N (space group No. 63) (+3% uniaxial strain along [010]) was studied in B1WC, where its calculated direct band gap equals 9.278 eV. In the lab, N2 (Pa-3) shows an optical gap of 8.5 eV (film, 6 K, VUV absorption).
CaS$_{2}$ (space group No. 71) was studied in hybrid DFT (HSE06), where its calculated direct band gap equals 2.883 eV.
Within DFT (LDA), YZnNS (space group No. 166) is found to have a calculated direct band gap of 0.893 eV.
YCd$_{2}$PO$_{6}$ (space group No. 148) was studied in hybrid DFT (HSE06), where its calculated direct band gap equals 3.635 eV.
InGa$_{2}$AlSb$_{2}$As$_{2}$ (space group No. 8) was studied in hybrid DFT (HSE06), where its calculated direct band gap equals 0.869 eV.
Within DD-r²SCANH, K$_{2}$LiScI$_{2}$Br$_{4}$ (space group No. 87) (+1.5% biaxial strain in the (110) plane) is found to have a calculated direct band gap of 5.516 eV.
CdSnSeO$_{6}$ (space group No. 149) was studied in evGW0@r²SCAN, where its calculated direct band gap equals 3.814 eV.
MgO (space group P63/m) was studied in hybrid DFT (HSE06), where its calculated direct band gap equals 4.982 eV. As measured, MgO (rock salt, Fm-3m) has a band gap of 7.83 eV.
Within DFT (r2SCAN), Ag$_{2}$ZnSiS$_{4}$ (space group No. 31) (+2% biaxial strain in the (001) plane, other dimensions held) is found to have a calculated direct band gap of 1.730 eV. In experiments on unstrained Ag2ZnSiS4 (Pc), the optical gap is 3.28 eV.
Within DFT (r2SCAN), MgHg$_{2}$Te$_{3}$ (space group No. 156) is found to have a calculated direct band gap of 0.216 eV.
Within GW (G₀W₀@r²SCAN), InAl2AsP2 (space group P3m1) is found to have a calculated direct band gap of 2.668 eV.
HSF (space group No. 19) was studied in DD-r²SCANH, where its calculated direct band gap equals 4.923 eV.
Within hybrid DFT (HSE06), Ga$_{3}$AlPAs$_{3}$ (space group No. 156) (+1% biaxial strain in the (0001) plane) is found to have a calculated direct band gap of 1.475 eV, an energy relative to the unstrained structure of 2.473 meV per atom and a mean in-plane normal stress in the tension-positive convention of 1.749 GPa.
TeS$_{2}$ (space group No. 166) (-3% biaxial strain in the (0001) plane, other dimensions held) was studied in DD-PBE0, where its calculated direct band gap equals 0.933 eV.
Within hybrid DFT (HSE06), In$_{3}$AlP$_{4}$ (space group No. 121) (-0.8% biaxial strain in the (100) plane) is found to have a calculated direct band gap of 2.011 eV. Experimentally, In3AlP4 (alloy, P63mc) has a band gap of 2.05 eV (nanostructure, 300 K, cathodoluminescence).
CdZnSeTe (space group No. 24) (at 8 GPa) was studied in hybrid DFT (HSE06), where its calculated direct band gap equals 1.877 eV.
Within M08-SO, 2H delafossite YCuO$_{2}$ is found to have a calculated direct band gap of 6.839 eV.
rock-salt SnTe (space group Fm-3m) was studied in HISS+SOC (remark: doubtful: the gap is so narrow that the bands may be crossed or inverted), where its calculated direct band gap equals 0.097 eV. In the lab, SnTe (Fm-3m) shows a band gap of 0.18 eV.
Within DFT (PBEsol), Al$_{5}$PAsSb$_{3}$ (space group No. 44) (at 2 GPa) is found to have a calculated direct band gap of 0.841 eV.
Within TASK, foordite SnNb$_{2}$O$_{6}$ (-4.5% biaxial strain in the (001) plane) is found to have a calculated direct band gap of 2.209 eV.
RbHgBiBr3Cl3 (space group P1) was studied in r²SCAN0, where its calculated direct band gap equals 4.917 eV.
CsCaSbBr$_{6}$ (space group No. 149) was studied in DSH, where its calculated direct band gap equals 5.253 eV.
Within SOGGA11-X, LiInTe$_{2}$ (space group No. 164) (+1.5% uniaxial strain along [11-20]) is found to have a calculated direct band gap of 2.997 eV, an energy relative to the unstrained structure of 0.684 meV per atom and a uniaxial normal stress (compression negative) of 0.566 GPa. In experiments on unstrained LiInTe2 (chalcopyrite, I-42d), the band gap is 1.46 eV.
scheelite-type CaMoO$_{4}$ (-1.5% uniaxial strain along [110]) was studied in hybrid DFT (HSE06), where its calculated direct band gap equals 5.028 eV, its energy relative to the unstrained structure equals 1.025 meV per atom and its uniaxial normal stress (compression negative) equals -1.678 GPa. In experiments on unstrained CaMoO4 (I41/a), the band gap is 4.76 eV (single crystal, optical absorption edge).